Calculated properties

r2SCAN run on NbSe2Te2W, sheet (remark: doubtful: it includes the strain energy of another functional's geometry) finished: mixing enthalpy ΔH_mix with respect to NbWSe4 and NbWTe4 in the same 2D structure = 15.89 meV atom⁻¹
PBE run on wurtzite GaP (space group P63mc) finished: mean atomic volume = 21 Å³ per atom [experimental value: GaP (F-43m): volume 20.24 Å³/atom (diffraction)]